Calculated properties

YFe3GaBi (No. 187) (+3% uniaxial deformation along [1-100]) was studied in DFT-PBEsol, where its cell volume per atom equals 17 Å^3/atom.

Within DFT (LDA), CuInSb (No. 107) is found to have a cell volume per atom of 20 Å^3/atom.

PtS (P42/mmc) (+1.5% biaxial strain in the (001) plane) was studied in DFT (r2SCAN), where its cell volume per atom equals 19 Å^3/atom. Experimentally, unstrained PtS (P42/mmc) has a volume of 18.36 Å³/atom (diffraction).

TiCu (No. 187) (under 2.5 GPa pressure) was studied in RPBE, where its cell volume per atom equals 15 Å^3/atom. In the lab, TiCu (P4/mmm) at ambient pressure shows a volume of 14.08 Å³/atom (diffraction).

ordered W0.75Mo0.25 (No. 10) (+1.5% uniaxial deformation along [100]) was studied in DFT-PBEsol, where its cell volume per atom equals 16 Å^3/atom.

Within GFN1-xTB (tight binding), rock-salt TiN (Fm-3m) (+3.6% biaxial strain in the (001) plane) is found to have a cell volume per atom of 10 Å^3/atom. When unstrained TiN (Fm-3m) is measured, the volume is 9.49 Å³/atom (diffraction).

Within SevenNet-l3i5+D3(BJ) (machine-learned potential), InScO3 (P3m1) is found to have a cell volume per atom of 12 Å^3/atom.

caesium peroxide (No. 71) was studied in SevenNet-l3i5 (machine-learned potential), where its cell volume per atom equals 28 Å^3/atom. When CsO (Immm) is measured, the volume is 26.11 Å³/atom (diffraction).

HfMo2N3 (No. 187) (ε_biax = +3% in the (10-10) plane) was studied in PET-OMat-S (machine-learned potential), where its cell volume per atom equals 11 Å^3/atom.

Within DFT-PBEsol, NiFe (No. 166) (+2% uniaxial deformation along [11-20]) is found to have a cell volume per atom of 11 Å^3/atom. In the lab, unstrained NiFe (P4/mmm) shows a volume of 11.49 Å³/atom (diffraction).

Within DFT (LDA), ScZnTlC2 (P-4m2) is found to have a cell volume per atom of 16 Å^3/atom.

W4Cr (R-3m) (-3% biaxial strain in the (11-20) plane) was studied in DFT (r2SCAN), where its cell volume per atom equals 14 Å^3/atom.

RbAgMnF6 (No. 74) was studied in PBE+U, where its cell volume per atom equals 17 Å^3/atom.

white tin (elemental tin) was studied in DFT (r2SCAN), where its cell volume per atom equals 27 Å^3/atom. Experiment gives it a volume of 27.06 Å³/atom (298 K, diffraction).

TeMoO6 (No. 127) was studied in DFT (r2SCAN), where its cell volume per atom equals 13 Å^3/atom.

Within SevenNet-l3i5 (machine-learned potential), CoPt2Ni3Si6 (No. 99) (ε_biax = +1% in the (001) plane) is found to have a cell volume per atom of 13 Å^3/atom.

Ge4Si3C (Cm) (-2.4% biaxial strain in the (001) plane) was studied in DFT (r2SCAN), where its cell volume per atom equals 18 Å^3/atom.

Within DFT-PBEsol, Hf2Zr3VN6 (No. 5) (-3% uniaxial deformation along [010]) is found to have a cell volume per atom of 11 Å^3/atom.

Within DFT-PBEsol, Ti3MoSi3Ge (No. 25) (ε_biax = +1.6% in the (100) plane) is found to have a cell volume per atom of 15 Å^3/atom.

ordered Cd0.75Hg0.25Te (No. 156) (ε_biax = -0.5% in the (0001) plane) was studied in DFT-PBEsol, where its cell volume per atom equals 34 Å^3/atom.

CuZnSTe (No. 160) was studied in DFT-PBEsol, where its cell volume per atom equals 22 Å^3/atom.

Within DFT-PBEsol, La2CoCuSb4 (No. 115) (ε_biax = +0.75% in the (001) plane) is found to have a cell volume per atom of 24 Å^3/atom.

Within DFT-PBE, Co3PdGeSi3 (No. 146) is found to have a cell volume per atom of 12 Å^3/atom.

AgInTe2 (R3m) (-0.8% biaxial strain in the (11-20) plane) was studied in PET-MAD-S 1.6 (machine-learned potential), where its cell volume per atom equals 34 Å^3/atom. When unstrained AgInTe2 (I-42d) is measured, the volume is 33.02 Å³/atom (diffraction).

Na2In2GeS6 (No. 9) was studied in DFT-PBEsol, where its cell volume per atom equals 25 Å^3/atom. Experiment gives it a volume of 25.07 Å³/atom (293 K, diffraction).

LaMnSi (P4/nmm) (spins alternating (110) planes) was studied in DFT-PBEsol, where its cell volume per atom equals 20 Å^3/atom.

body-centered cubic vanadium metal (under 1.5 GPa pressure) was studied in WC, where its cell volume per atom equals 13 Å^3/atom. In experiments on V (Im-3m) at ambient pressure, the volume is 13.83 Å³/atom (298 K, diffraction).

Within PET-OMAD-S (machine-learned potential), Al2PSb (P-4m2) is found to have a cell volume per atom of 24 Å^3/atom.

ordered GeSe0.5Te0.5 (No. 166) was studied in DFT-PBEsol, where its cell volume per atom equals 24 Å^3/atom.

Within vdW-DF-cx, Mo6TlSe8 (No. 148) is found to have a cell volume per atom of 22 Å^3/atom.

Within DFT-PBE, LiCuO (Cmcm) is found to have a cell volume per atom of 13 Å^3/atom. Experiment gives LiCuO (I4/mmm) a volume of 11.50 Å³/atom (diffraction).

rock-salt potassium bromide (No. 225) was studied in WC, where its cell volume per atom equals 35 Å^3/atom. Experimentally, it has a volume of 35.94 Å³/atom (diffraction).